Simulation summary

## olivine-type Al2BeO4
r²SCAN results
lattice thermal conductivity along a at 300 K by the Boltzmann equation in r2SCAN: 20.23 W/(m K)
lattice thermal conductivity along b at 300 K by the Boltzmann equation in r2SCAN: 30.52 W/(m K)
lattice thermal conductivity along c at 300 K by the Boltzmann equation in r2SCAN: 34.45 W/(m K)
free path beyond which half of the heat is carried at 300 K by the Boltzmann equation in r2SCAN: 46.0 nm
mean lattice thermal conductivity with one isotope of each element at 300 K by the Boltzmann equation in r2SCAN: 28.55 W/(m K)
share of the heat-carrying phonons' scattering that is by four-phonon collisions at 300 K by the Boltzmann equation in r2SCAN: 2.8 %
observed: thermal conductivity = 0.23 W/(cm K) (alexandrite, 300 K), thermal conductivity = 0.23 W/(cm K), or 23 W/(m K) (olivine, single crystal)

## InSb2Te in P-3m1, trigonal
LDA results
volume: 31.7 Å³ per atom

## Sn2TiO4 in P42/mbc, tetragonal
r²SCANh results
calculated least direct gap: 1.91 eV
calculated band gap with spin-orbit coupling: 1.86 eV
density: 5.42 g/cm³
energy above competing phases: 38 meV/atom
observed: optical gap = 1.5 eV (roughly, the onset of the photovoltage, at an unstated temperature, by surface photovoltage spectroscopy, on a powder), band gap = 1.5 eV (powder, surface photovoltage spectroscopy)

## Cu2AgSbS4 in I-42m, tetragonal
r²SCANh results
calculated least direct gap: 0.71 eV
density: 4.84 g/cm³
energy above competing phases: 4 meV/atom

## Sn2ZnBeAs4 in I-4, tetragonal
HSE06 results
volume: 23.7 Å³ per atom

## CuMn2Te4 in Fd-3m
r²SCAN, for the best-conducting or the mean polarisation results
remark: above a zero of ε1 at 1.58 eV that is too damped to count
energy of the lowest plasmon for the best-conducting or the mean polarisation: 16.46 eV

## Mn8Co in I4/mmm
r²SCAN results
volume: 14.1 Å³ per atom

## Mo3W2Nb4 in P-3m1, trigonal, (01-11) slab
r²SCAN results
work function: 3.82 eV